Computed values

Crystal, Space group, Theory, Volume per atom [Å³/atom], measured
cubic NiS8Ti4, "F-43m, no. 216", DFT-r2SCAN, 18.4, -
NiAs-type molybdenum mononitride, "P6_3/mmc, no. 194", DFT-r2SCAN, 10.1, MoN (P63mc): volume = 10.01 Å³/atom (diffraction)